Simulation summary

Calculations on Ga substituting for Ge in GeSi2O6 [C2] (1 in 4) with DFT (LDA) yield a substitutional energy of 2.23 eV.
Calculations on the Sn₂Si₃C₄Ge(112̄0) surface [R3m, rhombohedral] (5.1 Å film) with MACE-MPA-0 (machine-learned potential) yield a specific surface energy of 1.08 J m⁻².
With DFT (r2SCAN), we obtain for a copper dopant on a magnesium site (8-fold site) in Li₄Mg₃Cd [R3̄m, rhombohedral] (1 in 12) a lattice parameter a of 4.718 Å, a cell parameter along the c axis of 23.09 Å, a ⟨d⟩ from the doped site to its 8 NNs of 2.761 Å and a change in cell volume per atom of -2.778 %.
With DFT-PBE, we obtain for the (110) surface of WMoSi4 [Cmme] (7.8 Å film) a mean density of states in a window of roughly ±0.2 eV centred on E_F of 0.428 states/eV per atom.
Calculations on the magnesium telluride(101̄0) surface [P6₃mc, hexagonal] (11.8 Å film) with DFT-PBEsol yield an electron affinity of 3.78 eV.
Calculations on the (010) surface of HfWO4 [Cmmm] (3.5 Å film) with DFT (LDA) yield a mean density of states in a window of roughly ±0.2 eV centred on E_F of 0.541 states/eV per atom.
With DFT-PBEsol, we obtain for a (110) surface slab of zirconium monosulfide (about 8 Å thick, with Te for the outermost S) an electron work function of 4.00 eV.
Calculations on SnSSe [C2/m] with PBEsol+D3(BJ) (remark: doubtful: it includes the strain energy of another functional's geometry) yield an E_f of -0.47 eV per atom.
Calculations on an ultrathin sheet of PbBrI [R3m, rhombohedral] (2 layers) with vdW-DF-cx (remark: doubtful) yield an electron affinity of 3.92 eV.
Calculations on W substituting for Ta in TaNb3N4 [P-6m2] (1 in 4) with DFT-PBE yield a lattice parameter a of 2.953 Å, a cell parameter along the c axis of 11.53 Å, a ⟨d⟩ from the doped site to its 6 NNs of 2.206 Å and a change in cell volume per atom of -0.429 %.
With DFT (r2SCAN), we obtain for Hg₄Mg₃Zn₃S₄Te₆ [Pm, monoclinic] (remark: doubtful: it includes the strain energy of another functional's geometry) an energy relative to the composition-weighted average of Hg₂Zn₃S₂Te₃ and Hg₂Mg₃S₂Te₃ in their Cm forms of 6.636 meV atom⁻¹.
Calculations on the germanium-I(001) surface (7.2 Å film, hydrogen-capped) with DFT (LDA) yield a calculated band gap E_g of 1.46 eV.
With DFT-PBEsol, we obtain for ScAlInGaO₆ [R3, rhombohedral] an E_f of -2.53 eV per atom.
Calculations on the (100) surface of GaAl4As5 [Imm2] (4.0 Å film) with DFT (r2SCAN) yield an electron affinity of 3.63 eV.
Calculations on the hcp magnesium(0001) surface (15.4 Å film) with DFT (LDA) yield an electron work function of 3.81 eV. As measured, the (0001) surface of Mg (P63/mmc) has a work function of 3.84 eV (hcp, (0001) face).
With MEAM (force field), we obtain for MnFe3 [Cmmm] a volume per atom of 11.9 A^3/atom.
With DFT-PBEsol, we obtain for HfSi [P63/mmc] a mean density of states in a window of roughly ±0.2 eV centred on E_F of 0.340 states/eV per atom.
With DFT-PBEsol, we obtain for a neutral Pd-on-Pt antisite in PtPdSi [I-4m2] (24-atom cell) a mean density of states in a window of roughly ±0.4 eV centred on E_F of 0.418 states/eV per atom.
Calculations on an antimony dopant on a tin site (next to 2 S and 4 Se) in a sheet of Sn₂GeSSe₅ (1 in 6) with DFT (r2SCAN) (remark: doubtful) yield an electron work function of 5.67 eV.
Calculations on monoclinic zirconium dioxide [P2₁/c, monoclinic] with HSE06@PBE yield a calculated band gap E_g of 5.57 eV. As measured, ZrO2 (P21/c) has a band gap of 5.5 eV.
Calculations on AuCuSnBi [Pmm2, orthorhombic] with PET-OMat-S (machine-learned potential) yield a Hill-averaged shear modulus G_H of 15.56 GPa, a Young's modulus (Voigt–Reuss–Hill average) of 43.50 GPa and an isotropic Poisson ratio (VRH) of 0.398.
Calculations on InGaBi₂ [P3m1, trigonal] with DFT-PBE yield an E_f of 0.04 eV per atom.
With DFT (LDA), we obtain for NbVN₂ [P6̄m2, hexagonal] a mean density of states in a window of roughly ±0.4 eV centred on E_F of 0.220 states/eV per atom.
Calculations on the MgZnO₂(110) surface [P4/mmm, tetragonal] (4.2 Å film) with HSE06@PBE yield an ionization potential (IP) of 5.91 eV.
With DFT-PBE, we obtain for SrCaMg₄ [P6₃mc, hexagonal] an energy relative to the composition-weighted average of CaMg₂ and SrMg₂ in their P63/mmc forms of 1.975 meV atom⁻¹.
With DFT-PBEsol, we obtain for BaSrZrTiO6 [Pmmm] an E_f of -3.30 eV per atom.
With DFT (LDA), we obtain for the iron palladium(112̄0) surface [R3̄m, rhombohedral] (5.4 Å film) (remark: doubtful: it includes the strain energy of another functional's geometry) a specific surface energy of 2.32 J m⁻².
With DFT (LDA), we obtain for a sheet of FeNi3I4Br4 (remark: doubtful) an electron work function of 5.16 eV.
With PBE0, we obtain for W4Se5Te3 [Pm] a calculated largest gap near E_F of 2.030 eV and a calculated HOMO-LUMO gap of 2.030 eV.
With DFT-PBE, we obtain for an antimony dopant on a tin site in SnGeO₄ [I4₁md, tetragonal] (16.7% Sb) a lattice parameter a of 6.632 Å, a cell parameter along the c axis of 6.186 Å, a ⟨d⟩ from the doped site to its 6 NNs of 2.040 Å and a change in cell volume per atom of 1.071 %.
Calculations on a neutral arsenic self-interstitial in In₂SbAs [P4̄m2, tetragonal] (32-atom cell) with DFT-PBE yield a maximum host-atom displacement Δr_max of 1.290 Å.
Calculations on the strontium chloride(010) surface [Pnnm, orthorhombic] (13.3 Å film) with r2SCAN+D3(BJ) (remark: doubtful: it includes the strain energy of another functional's geometry) yield a specific surface energy of 0.37 J m⁻².